Simulation summary

Q: What does r²SCAN give for MgZrN2 (I41/amd, No. 141)?
A: The magnetic moment is 0.00 μB per atom.

Task: estimate the HSE06 result for Ag2MgHfO4 (C2/c, No. 15).
Answer: theoretical Eg^dir 3.37 eV and theoretical electronic band gap Eg with SOC included 3.24 eV

Q: What does HSEsol give for Na2SrGeS4 (Fmm2, No. 42)?
A: The atomic volume is 22.0 Å3/atom.
As measured, Na2SrGeS4 (R3c) has a volume of 23.15 Å³/atom (296 K, diffraction).

Task: estimate the r²SCAN result for Ba3Sr2(O2)4F2 (C2/m, No. 12).
Answer: E_form -2.50 eV atom⁻¹

Task: estimate the r²SCAN result for Th2Au2In (P4/mbm, No. 127).
Answer: atomic volume 25.7 Å3/atom

Task: estimate the r2SCAN+rVV10 result for BaAl2Te4 (P2/m, No. 10).
Answer: theoretical electronic band gap 1.99 eV

Task: estimate the r²SCAN result for a H interstitial in YCo2P2 (I4/mmm, No. 139).
Answer: Δμ_tot of the cell upon incorporation of a single H atom 0.02 μB

Task: estimate the HSE06 result for Ba4TiTe2O12 (R-3m, No. 166).
Answer: theoretical electronic band gap 3.53 eV